Computed values

WFeGe (110) (F-43m, no. 216), NSP calculation
functional: r2SCAN meta-GGA
vacuum work function: 4.6 eV

Ba3LaRuO6 (R-3c, no. 167)
functional: HSE06 hybrid DFT
ν (strongest IR line, HSE06): 424 cm⁻¹
IR intensity of the strongest mode (HSE06): 2569 km/mol per formula unit
HSE06 total integrated infrared absorption intensity per unit volume: 42.01 km/mol per Å³
HSE06 intensity of the strongest IR band as a share of the total IR intensity: 33 %
maximum phonon frequency ω_max at Γ (HSE06, no NAC): 545 cm⁻¹

CuFeO(PO4) (Pnma, no. 62)
functional: r2SCAN+U
atomic volume: 11 Å³/atom
lab value: volume 10.77 Å³/atom (diffraction)

TlSn2Br5 (111) (Pna21, no. 33)
functional: r2SCAN+rVV10
surface formation energy: 0.2 J/m²

Ca4Ta6O19 (I23, no. 197)
functional: HSE06 hybrid DFT
net spin moment: 0.0 μ_B/atom

V2Mn3Fe4Si3 (Imm2, no. 44)
functional: r2SCAN meta-GGA
G: 161 GPa
Young's modulus (Y): 398 GPa

thallium antimony ditelluride (TlSbTe2) (P21/c, no. 14), temperature: 300
functional: r2SCAN+rVV10
lattice thermal conductivity along the most conductive direction at 300 K (BTE, r2SCAN): 0.57 W m-1 K-1
κL (avg., isotopically pure, 300 K, r2SCAN-BTE): 0.42 W m-1 K-1
4ph scattering rate Γ_4ph normalised by the total rate for heat-carrying modes at 300 K (BTE with r2SCAN force constants): 16.1 %
MFP below which phonons contribute 50% of κ_lat at 300 K (r²SCAN, BTE): 6.4 nm
κph,a (300 K, r2SCAN BTE): 0.29 W m-1 K-1
lattice contribution to the thermal conductivity along b at 300 K (Boltzmann transport, r2SCAN meta-GGA): 0.57 W m-1 K-1
lab value: TlSbTe2 (α-NaFeO2 type, R-3m): thermal conductivity 0.6 W/(m K) (lattice part)

La8Ti3W13O51 (P3m1, no. 156), pH: 7
functional: a Pourbaix diagram (r2SCAN, with tabulated energies of ions and oxides)
Gibbs free energy relative to the stable Pourbaix phases at 1.23 V and pH 7: 0.27 eV/atom
fraction of non-O, non-H atoms dissolved or released as gas at pH 7 and 1.23 V: 88 %
Pilling–Bedworth ratio for the O-containing solids formed at pH 7 and 1.23 V: 0.1

KNaCu6S4 (10-1) (C2/m, no. 12)
functional: r2SCAN+rVV10
surface formation energy: 0.6 J/m²

ZnBe3Te4 (P-43m), (110) surface
functional: r2SCAN meta-GGA
surface formation energy: 0.4 J/m²

SrRh2O4 (Pnma), element: Sr
functional: harmonic phonons in HSE06 (as a correction to r2SCAN's)
one-dimensional root-mean-square displacement of strontium at 0 K (HSE06): 0.0357 angstrom
one-dimensional root-mean-square displacement of strontium at 298 K (HSE06): 0.065 angstrom

Al2TeO6 (P-31m), temperature: 300
functional: Boltzmann equation in PET-MAD, on a structure that the potential relaxed and DFT didn't
isotropic average of the lattice thermal conductivity κl at 300 K from MLP-based BTE calculations: 39.22 W m-1 K-1
largest eigenvalue of the κl tensor at 300 K (MLIP + BTE): 45.21 W m-1 K-1
κL along the lowest-κ direction at 300 K (MLIP, BTE): 36.22 W m-1 K-1
anisotropy factor κ_lat(max)/κ_lat(min) at T = 300 K from the BTE with MLIP force constants: 1.25
directionally averaged lattice thermal conductivity κL of the isotopically pure crystal at 300 K from the phonon BTE with an ML potential: 40.56 W m-1 K-1
average fractional linewidth Γ/ω at T = 300 K from the phonon BTE with an ML potential: 0.52 %

NiAs-type magnesium selenide (10-12)
functional: r2SCAN meta-GGA
surface formation energy: 0.6 J/m²

Sc4TaN5 (I4/m, no. 87)
functional: r2SCAN, for the best-conducting or the mean polarisation
ħω_p of the lowest plasmon (most conductive polarisation or polarisation average): 2.14 eV

Ge2SeCl2 (R3m, no. 160)
functional: r2SCAN+D4
G: 10 GPa
Young's modulus (Y): 26 GPa

Li2LaScCd2Sb2As2 (P-3m1, no. 164), temperature: 300, bands: hse06, doping: 20
functional: r2SCAN's bands fitted to HSE06's (with spin-orbit coupling)
Eg used (HSE06+SOC, < 0 for band overlap): 0.36 eV